Na4MgAu (space group I422) by PBEsol -> volume 28 Å³ per atom
mawbyite (H2PbFe2As2O10), ferromagnetic by PBE -> lattice parameter a 9.278 Å, cell parameter along the b axis 6.287 Å, c lattice constant 7.728 Å, density ρ 5.101 g/cc, average nearest-neighbor distance ⟨d_NN⟩ 1.628 Å, ∠(a, c) of the conventional cell 114.4 deg [expt.: H2PbFe2As2O10 (C2/m): a = 9.066, b = 6.286, c = 7.564 Å (X-ray structure refinement, on the paper's own axes); H2PbFe2As2O10 (carminite, Cccm): density 5.22 g/cm³]
Ge7Si5 (space group Cm) by GFN1-xTB (tight binding) (remark: doubtful: the gap is so narrow that the bands may be crossed or inverted) -> computed E_gap 0.1 eV
M'-YTaO4 (space group P2/c), +3% biaxial strain in the (100) plane, other dimensions held by HSE06@PBE -> computed E_gap 6.0 eV [expt.: YTaO4 (P2/c): optical gap 5.1 eV (at an unstated temperature, from absorption and luminescence, on a powder)]
Hf3MoN4 (space group Pmn21), +2.4% uniaxial strain along [001], other dimensions held by LDA -> computed E_gap 0.0 eV
SeO2 (space group Pmc21), ε_biax = +1% in the (001) plane by PET-OMAD-S+D3(BJ) (machine-learned potential) -> total energy per atom referenced to zero strain 0.710 meV per atom, average in-plane stress (σ_xx + σ_yy)/2 (tensile > 0) 0.827 GPa
Ti2N2ClBr (space group Pmm2), +1.5% biaxial strain in the (001) plane, other dimensions held by LDA (remark: without LO-TO splitting) -> highest optical phonon frequency at Γ 639 cm-1
SrIn2SbP (space group P63mc) by MACE-MPA-0 (machine-learned potential) (remark: without LO-TO splitting) -> highest optical phonon frequency at Γ 201 cm-1
YSn3 (space group Fm-3m), P = 3 GPa by PBEsol (remark: without LO-TO splitting) -> highest optical phonon frequency at Γ 120 cm-1
TaIrTe4, isolated sheet, under an in-plane biaxial strain of +0.5% by r²SCAN -> electron work function 4.5 eV
TiNbAl2 (space group R-3m) by PET-OMat-S (machine-learned potential) (remark: without LO-TO splitting) -> highest optical phonon frequency at Γ 317 cm-1
NaLi5P2 (space group P3m1), +2% biaxial strain in the (0001) plane by PBEsol -> min. optical phonon freq. at Γ (imag. as negative) 107.8 cm-1, average high-frequency dielectric constant 6.949, static refractive index n(0) averaged over directions 2.636
3R-GaSe, ε_biax = -1.5% in the (0001) plane by PBE+D3(BJ) -> volume 24 Å³ per atom [expt.: unstrained GaSe (P63/mmc): volume 24.13 Å³/atom (diffraction)]
Ag3Cu3Sn2 (space group Pm), ε_biax = +1% in the (100) plane by MACE-MPA-0 (machine-learned potential) -> volume 17 Å³ per atom
FeCoPtNi (space group Pmmm) by EAM (force field) -> min. optical phonon freq. at Γ (imag. as negative) 146.8 cm-1
In2Si2O7 (space group C2/m), +1% biaxial strain in the (001) plane by HSE06@PBE -> computed E_gap 4.6 eV
KLiTa2O6 (space group R3), ε_biax = -1.2% in the (0001) plane by PBE -> lattice parameter a 5.566 Å, c lattice constant 14.13 Å, density ρ 6.622 g/cc, average nearest-neighbor distance ⟨d_NN⟩ 2.019 Å, shortest K–neighbor distance in the first coordination shell 2.677 Å, largest K–ligand distance in the first coordination shell 2.963 Å
ScInGaN3 (space group P3m1), under biaxial strain of -2.4% in the (10-10) plane, other dimensions fixed by SCAN -> electron band mass 0.45 mₑ
ZnS (space group P63/mmc) by PBE -> energy per atom referenced to the P3m1 structure 338.2 meV per atom
ordered Sc0.8Al0.2N (space group R-3m), ε_biax = +2% in the (0001) plane by MACE-MPA-0+D3(BJ) (machine-learned potential) -> total energy per atom referenced to zero strain 13.60 meV per atom, average in-plane stress (σ_xx + σ_yy)/2 (tensile > 0) 9.844 GPa
K2SeBr6 (space group Fm-3m) by r²SCAN -> electron band mass 0.36 mₑ
Rb2LiBiCl6 (space group P4/mmm) by PBE -> incompressibility 19 GPa
Zr4CdAlC2 (space group P-6m2) by MS2 (remark: doubtful: it includes the strain energy of another functional's geometry) -> E_form -0.7 eV/atom
BaRbFe4As4 (space group Cmmm), antiferromagnetic order between adjacent (001) planes by LDA (remark: doubtful: it includes the strain energy of another functional's geometry) -> relative energy vs. the run started from ferromagnetic order 56.44 meV per Fe atom